compound  space group  method  remark  result  observed
LiMg2Te2I  Cmc21  DFT-HSE06  -  theoretical least direct gap 3.60 eV; theoretical band gap with spin-orbit coupling 3.36 eV  -
PbPdO2  Imma  DFT-HSE06  -  theoretical least direct gap 1.37 eV  -
zirconium titanate  I-4m2  DFT-HSE06  -  theoretical least direct gap 4.08 eV  ZrTiO4 (alloy, Pbcn): band gap 3.65 eV (diffuse reflectance at room temperature)
Ag₂BiBr₂F₃  C2/m  DFT-HSE06  -  theoretical least direct gap 2.99 eV; theoretical band gap with spin-orbit coupling 2.87 eV; density 5.23 g/cm³; energy above competing phases 82 meV/atom  -
Sm₄Cd₂PdPtO₁₂  P-1  HSEsol  4f levels left out  theoretical least direct gap 2.76 eV; theoretical band gap with spin-orbit coupling 2.65 eV  -
BaAgTeF  P4/nmm  DFT-HSE06  -  theoretical least direct gap 2.52 eV  -
strontium metatantalate  P-31m  r²SCANh  -  theoretical least direct gap 5.85 eV; density 7.01 g/cm³; energy above competing phases 35 meV/atom  SrTa2O6 (orthorhombic, Pnma): band gap 4.4 eV
Ru₄TeSe₇  P2₁  DFT-HSE06  -  theoretical least direct gap 1.17 eV; theoretical band gap with spin-orbit coupling 1.02 eV  -
cubic hafnium pyrovanadate  Pa-3  DFT-HSE06  -  theoretical least direct gap 4.17 eV  -
ThSn₂O₄  I4/mmm  DFT-HSE06  -  theoretical least direct gap 2.26 eV  -
Sr₃SnO  P6₃/mmc  DFT-HSE06  -  theoretical least direct gap 1.33 eV; theoretical band gap with spin-orbit coupling 1.12 eV  -
CsAg₂PaTe₄  C2/m  DFT-HSE06  -  theoretical least direct gap 1.55 eV; theoretical band gap with spin-orbit coupling 1.05 eV  -
HgCdNb₂O₇  Ima2  DFT-HSE06  -  theoretical least direct gap 3.42 eV  -
Pd2ThSe2  P-3m1  DFT-HSE06  -  theoretical least direct gap 0.64 eV; theoretical band gap with spin-orbit coupling 0.61 eV  -
Rb3MgRh3Sn3O14  P1  DFT-HSE06  -  theoretical least direct gap 1.00 eV  -
Ga₄AsP₃  P-43m  DFT-HSE06  -  theoretical least direct gap 1.94 eV; theoretical band gap with spin-orbit coupling 1.88 eV  GaP0.75As0.25 (alloy, F-43m): band gap 2.12 eV (300 K, indirect, single-crystal epitaxial film, optical measurement)
TlCa₄GdTh₃Br₂₃  Pm  DFT-HSE06  -  theoretical least direct gap 1.30 eV  -
La₃CuAl₂O₉  P-3c1  DFT-HSE06  -  theoretical least direct gap 2.42 eV  -
OsSeS  R3  DFT-HSE06  -  theoretical least direct gap 0.84 eV; theoretical band gap with spin-orbit coupling 0.45 eV  -
ZnNiMnO₄  P4₁22  r²SCAN+U  -  theoretical least direct gap 2.01 eV  -
PdGeO3  Pnma  DFT-HSE06  -  theoretical least direct gap 2.48 eV  -
Cu3O4  C2/c  r²SCAN+U+rVV10  -  theoretical least direct gap 0.62 eV  -
brannerite-type magnesium metavanadate  -  DFT-HSE06  -  theoretical least direct gap 4.17 eV  -
BaAgCuTe₂  Pnma  HSE06+D3  -  theoretical least direct gap 1.36 eV; theoretical band gap with spin-orbit coupling 1.18 eV; density 7.10 g/cm³; energy above competing phases 3 meV/atom  -
BaCu10MnSb4S13  Fmm2  DFT-HSE06  -  theoretical least direct gap 1.84 eV; density 4.76 g/cm³; energy above competing phases 41 meV/atom  -
Cu₃Be₂B₃Te₈  Pc  DFT-HSE06  -  theoretical least direct gap 1.75 eV  -
Hg₃ZnTeS₃  R3m  DFT-HSE06  -  theoretical least direct gap 0.71 eV; theoretical band gap with spin-orbit coupling 0.59 eV  -
Ba3PtO4  Pmm2  DFT-HSE06  -  theoretical least direct gap 1.58 eV; theoretical band gap with spin-orbit coupling 1.47 eV  -
LiGaS2  P-4m2  DFT-HSE06  -  theoretical least direct gap 3.43 eV  LiGaS2 (Pna21): band gap 3.93 eV (300 K, optical absorption)
ZnBeSi2N4  Pc  DFT-HSE06  -  theoretical least direct gap 6.16 eV  -
SnOF₂  C2/c  DFT-HSE06  -  theoretical least direct gap 3.98 eV; theoretical band gap with spin-orbit coupling 3.65 eV  -
InAl₃O₆  Pna2₁  DFT-HSE06  -  theoretical least direct gap 5.18 eV; theoretical band gap with spin-orbit coupling 5.18 eV  -